Computed values

At the HSE06 level, orthorhombic Ag$_{2}$CaGeSe$_{4}$ [I222] shows a computed bandgap of 0.63 eV.

At the HSE06 level, triclinic Ag$_{2}$Br$_{8}$CsTc [P$\bar{1}$] shows a computed bandgap of 0.00 eV.

According to HSE06, tetragonal AmKO$_{12}$W$_{4}$ [P4/mmm] has a computed bandgap of 0.00 eV.

At the GW (G₀W₀@r2SCAN) level, tetragonal BCa$_{3}$N$_{3}$ [P4/mmm] shows a computed bandgap of 1.72 eV.

According to HSE06, triclinic C$_{11}$H$_{17}$ClO$_{3}$Pd [P$\bar{1}$] has a computed bandgap of 3.61 eV.

According to HSE06, monoclinic CoHfNbSi$_{2}$ [C2/m] has a computed bandgap of 0.00 eV.

At the HSE06 level, Sr2PaCl8 [C2/m] shows a computed bandgap of 3.32 eV.

At the HSE06 level, orthorhombic H$_{5}$NdOs [Cmcm] (remark: 4f levels left out) shows a computed bandgap of 2.49 eV.

At the r2SCAN+U level, tetragonal Ce$_{2}$O$_{4}$PuSe [P4/mmm] shows a computed bandgap of 0.17 eV.

At the HSE06 level, tetragonal Cl$_{2}$FHSr$_{2}$ [P$\bar{4}$m2] shows a computed bandgap of 5.58 eV.

According to HSE06, monoclinic CeInNa$_{2}$Se$_{4}$ [P2/m] has a computed bandgap of 1.41 eV.

According to HSE06, orthorhombic YOF (yttrium oxyfluoride) [Pnma] has a computed bandgap of 6.66 eV. In experiments on YOF (R-3m), the band gap is 7.2 eV (powder).

At the r2SCAN+rVV10 level, tetragonal ordered Cs$_{2}$Te$_{0.5}$S$_{0.5}$ [P4/mmm] shows a computed bandgap of 2.02 eV.

At the HSE06 level, orthorhombic In$_{2}$P$_{4}$Sr$_{3}$ [Pnnm] shows a computed bandgap of 1.33 eV.

According to r²SCAN, K4BaPu3O12 [Im-3m] has a computed bandgap of 0.42 eV.

According to HSE06, cubic K$_{2}$Pb$_{2}$S$_{3}$ [I2$_{1}$3] has a computed bandgap of 2.23 eV.